Calculated properties

cubic perovskite CsPbBr3 (under an applied pressure of 2 GPa) was studied in PBE, where its volume equals 39 Å³/atom. As measured, CsPbBr3 (Pm-3m) at ambient pressure has a volume of 40.45 Å³/atom (diffraction). Fe2IrPd2Ni3 [Pmm2] was studied in PET-OMat-S (machine-learned potential), where its volume equals 13 Å³/atom. MgZn4S5 [R3m] was studied in r2SCAN, where its volume equals 20 Å³/atom. Within PBE+D3(BJ), wurtzite GaN [P6_3mc] is found to have a volume of 12 Å³/atom. Measurements on it find a volume of 11.52 Å³/atom (diffraction).